Computed values

wurtzite GaP (P6_3mc), +1.5% biaxial strain in the (10-10) plane by PBEsol (remark: without LO-TO splitting) => maximum zone-center phonon frequency (no LO-TO splitting) 353 1/cm [experiment: unstrained GaP (zinc blende, F-43m): highest zone-centre phonon 367 cm⁻¹ (Raman spectroscopy)]